Within GW (G0W0 from PBE), cubic SrTiO3 is found to have a calculated minimum direct energy gap of 3.680 eV. Measurements on it find a smallest direct gap of 3.77 eV (cubic perovskite, single crystal, 300 K, spectroscopic ellipsometry).

Within DFT (PBEsol), Ta4CN (space group P31m) is found to have a density of states N(E) averaged over approximately E_F ± 0.4 eV of 0.332 states/eV per atom.

Rb4AgCl5 (space group Immm) was studied in PW91 (remark: doubtful), where its m_h* (harmonic average over directions) equals 3.354 m_e.

Within DFT (r2SCAN), a 2D sheet of AuHO2 (-0.75% uniaxial strain along a shortest lattice vector) (remark: doubtful) is found to have an ionization energy of 6.72 eV.

Within DFT (PBEsol), ordered Hf0.5Zr0.5O2 (space group R-3m, rhombohedral) (at 1.5 GPa) is found to have a frequency of the lowest Γ-point optical mode (negative values denote imaginary frequencies) of 109.0 cm⁻¹.

CPb3 (space group Pm) (-2.4% uniaxial strain along [100]) was studied in DFT (PBEsol), where its atomic volume equals 28.2 Å³/atom.

zinc-blende CdTe was studied in DFT-LDA, where its atomic volume equals 32.6 Å³/atom. Experiment gives it a volume of 34.01 Å³/atom (diffraction).

Within rev-vdW-DF2, PbSi4C3Ge2 (space group P3m1) is found to have a ΔH_f of 0.13 eV per atom.